Computed values

NaY2I2Cl [I4/mmm] / r²SCAN+rVV10 / G-modulus: 13 GPa / elastic modulus: 33 GPa
CaY14HfON15 [P4mm, #99] / r²SCAN+rVV10 / G-modulus: 128 GPa / elastic modulus: 308 GPa
TmRhGe [Pnma, #62] / r2SCAN / G-modulus: 63 GPa / elastic modulus: 164 GPa
Ac2Si2S7 [P-1, #2] / r2SCAN / G-modulus: 21 GPa / elastic modulus: 55 GPa
WRu2Ir [Ama2, #40] / r2SCAN / G-modulus: 207 GPa / elastic modulus: 520 GPa
A15 Nb3Sb / r2SCAN / G-modulus: 87 GPa / elastic modulus: 225 GPa
Mo3Sb4Te3 [Im-3m, #229] / r²SCAN+rVV10 / G-modulus: 64 GPa / elastic modulus: 163 GPa
RhAsSe [P213] / r²SCAN+rVV10 / G-modulus: 94 GPa / elastic modulus: 234 GPa
Nb2CrB2 [P4/mbm, #127] / r2SCAN / G-modulus: 201 GPa / elastic modulus: 482 GPa
Sr2Pa3Hf5N10 [C2/m, #12] / r2SCAN / G-modulus: 138 GPa / elastic modulus: 340 GPa
PtSn4 [Ccce, #68] / r2SCAN / G-modulus: 36 GPa / elastic modulus: 92 GPa
RbCu2TaS4 [C2/m] / r2SCAN / G-modulus: 24 GPa / elastic modulus: 59 GPa
Lu4GeC2 [R-3m] / r²SCAN+D4 / G-modulus: 51 GPa / elastic modulus: 127 GPa
FeNi24Ga7 [Pm-3m, #221] / r2SCAN / G-modulus: 93 GPa / elastic modulus: 243 GPa
KTcO3 [Pm-3m, #221] / r²SCAN+rVV10 / G-modulus: 126 GPa / elastic modulus: 315 GPa
TaMoN2 [P63/mmc] / r2SCAN / G-modulus: 260 GPa / elastic modulus: 628 GPa
Na2Mg2OS2 [I4/mmm] / r²SCAN+rVV10 / G-modulus: 42 GPa / elastic modulus: 103 GPa
UTa3 [Fm-3m, #225] / r²SCAN+rVV10 / G-modulus: 70 GPa / elastic modulus: 186 GPa
Cu2MnAl Heusler alloy [Fm-3m, #225] / PBEsol / G-modulus: 50 GPa / elastic modulus: 135 GPa [experiment: shear modulus = 50.9 GPa (300 K, Hill average of the elastic constants measured by Michelutti et al.), Young's modulus = 132.2 GPa (300 K, Hill average of the elastic constants measured by Michelutti et al.)]
Hf2ON2 [Pnma, #62] / r2SCAN / G-modulus: 122 GPa / elastic modulus: 314 GPa
BaPd2Sn [Pnma, #62] / r2SCAN / G-modulus: 22 GPa / elastic modulus: 60 GPa
Ca(N3)2 [Fddd, #70] / r2SCAN / G-modulus: 26 GPa / elastic modulus: 67 GPa
Mg2As2O7 [P21/c, #14] / LDA / G-modulus: 61 GPa / elastic modulus: 153 GPa
Ta2RuAu [Pmma, #51] / r2SCAN / G-modulus: 45 GPa / elastic modulus: 126 GPa
NiTi4S8 [F-43m, #216] / r2SCAN / G-modulus: 38 GPa / elastic modulus: 99 GPa
SrRuGe [P4/nmm, #129] / r²SCAN+rVV10 / G-modulus: 36 GPa / elastic modulus: 88 GPa
CuS4O13 [P21/c, #14] / r²SCAN+U+rVV10 / G-modulus: 14 GPa / elastic modulus: 33 GPa
LiFeSnO4 [Pnma, #62] / r²SCAN+U / G-modulus: 62 GPa / elastic modulus: 157 GPa
Mg2ThTe4 [Pnma, #62] / r²SCAN+rVV10 / G-modulus: 22 GPa / elastic modulus: 58 GPa
HgBe7Te8 [P-42m, #111] / r2SCAN / G-modulus: 36 GPa / elastic modulus: 88 GPa
Tl2Ge3S4 [P-3m1, #164] / r²SCAN+rVV10 / G-modulus: 24 GPa / elastic modulus: 60 GPa
Co2ReO4(OH)3 [P-3, #147] / r²SCAN+U+rVV10 / G-modulus: 15 GPa / elastic modulus: 38 GPa